{"formula": "AgGa6Br6Cl5", "sg": "P1", "xc": "rev-vdW-DF2", "volume [Å³ per atom]": 29.2}
{"formula": "Sr19In2Sn19O40", "sg": "C2", "xc": "HSE06+D3", "theoretical band gap [eV]": 0.67}
{"formula": "cerium orthoniobate", "sg": "I4_1/a", "measured": "CeNbO4 (C2/c): volume = 13.52 Å³/atom (diffraction)", "xc": "r2SCAN+U", "volume [Å³ per atom]": 13.8}
{"formula": "BaSrZrNbO6", "sg": "F-43m", "case": "neutral Zr monovacancy (V_{Zr})", "xc": "r2SCAN", "change of the net moment by a vacancy [μB]": 0.00}
{"formula": "LaCu3Al2Ta2O12", "sg": "Pn-3", "xc": "r2SCAN", "remark": "the magnetic order is undecided", "magnetic moment [μB per atom]": 0.10}
{"formula": "ScGa3", "sg": "P6_3/mmc", "xc": "r2SCAN", "formation energy [eV per atom]": -0.46}
{"formula": "Ti3Mo2GeC4", "sg": "P6_3/mmc", "case": "(10-11) facet", "xc": "PBEsol", "surface energy [J/m²]": 2.33}
{"formula": "VO(SeO3)F", "sg": "P2_1", "xc": "r2SCAN+rVV10", "volume [Å³ per atom]": 13.1}
{"formula": "Sr4As2Se", "sg": "I-42d", "case": "neutral Se monovacancy (V_{Se})", "xc": "r2SCAN", "change of the net moment by a vacancy [μB]": 0.00}
{"formula": "NaReN2", "sg": "P-6m2", "xc": "HSE06", "theoretical band gap [eV]": 0.69}
{"formula": "double perovskite barium magnesium tungstate", "xc": "DD-r2SCANH with spin-orbit coupling", "theoretical band gap [eV]": 5.24}
{"formula": "Si41C39", "sg": "Cm", "case": "neutral Si monovacancy (V_{Si}), Si-rich limit", "xc": "r2SCAN", "formation energy [eV]": 1.09}
{"formula": "VZn2Al", "sg": "P4/mmm", "case": "(111) surface, sites: 2", "xc": "RPA, on RPBE's structures", "adsorption energy of CO in the RPA [eV]": -1.67}
{"formula": "CuP15", "sg": "P2_1/c", "case": "(021) facet", "xc": "r2SCAN", "surface energy [J/m²]": 0.12}
{"formula": "Hf2TiO6", "sg": "P2_1/c", "xc": "HSE06", "theoretical band gap [eV]": 4.91}
{"formula": "NiPSe", "sg": "Pbcn", "xc": "r2SCAN+rVV10", "magnetic moment [μB per atom]": 0.00}